Computed values

With LDA+U+SOC, we obtain for GdOs2Si2 [#139] a net magnetic moment of 0.0 μB per atom.
With HSE06+D3(BJ), we obtain for TaMoS3Te [#156] a net magnetic moment of 0.1 μB per atom.
Calculations on FeCoNiPt [Pmmm] with WC yield a net magnetic moment of 1.4 μB per atom. In experiments on Fe0.25Co0.25Ni0.25Pt0.25 (alloy, Fm-3m), the saturation moment per atom is 1.456 μB (50 K, isothermal magnetization curve).
With HISS, we obtain for Sr4CoCuAg2N2 [I4/mmm] a net magnetic moment of 0.2 μB per atom.
With AM05, we obtain for Ni5Si [#65] a net magnetic moment of 0.1 μB per atom.
Calculations on CsCl-type CoFe (-3% isotropic strain within the (111) plane) with mTASK yield a net magnetic moment of 2.5 μB per atom. Measurements on unstrained Fe0.5Co0.5 (Pm-3m) find a saturation moment per atom of 2.42 μB (magnetization).
With SCAN+rVV10, we obtain for Zr3FeO [Pm-3m] (remark: not the ground state) a net magnetic moment of 0.4 μB per atom.
With optB88-vdW+SOC, we obtain for Mg2Mn2SeTe3 [#115] (remark: not the ground state) a net magnetic moment of 1.2 μB per atom.